DFT results

We ran vdW-DF2 on OsTe2 in Pa-3 and found that its lattice parameter a is 6.709 Å. In the lab, OsTe2 (Pa-3) shows a = 6.37 Å (C2 (pyrite type)).
When PtHg in P4/mmm is calculated with vdW-DF-cx, the lattice parameter a is 2.985 Å and the lattice parameter c is 3.883 Å. In the lab, PtHg (P4/mmm) shows a = 2.971, c = 3.825 Å (diffraction).